First-principles data

* orthorhombic SnS (#62), +1% axial strain in the [001] direction: PBEsol volume 23.5 Å³ per atom; vs expt.: unstrained SnS (Pnma): volume = 24.19 Å³/atom (diffraction)
* trigonal Pb$_2$GeS$_3$ (#164), under biaxial strain of -2.4% in the (0001) plane: SevenNet-l3i5 (machine-learned potential) volume 24.2 Å³ per atom
* Cs2LiInI6 (P4/mmm), at 1 GPa: PBE volume 40.4 Å³ per atom
* 4H-Ge: PBE+rVV10L volume 23.9 Å³ per atom; vs expt.: Ge (Fd-3m): volume = 22.64 Å³/atom (298 K, diffraction)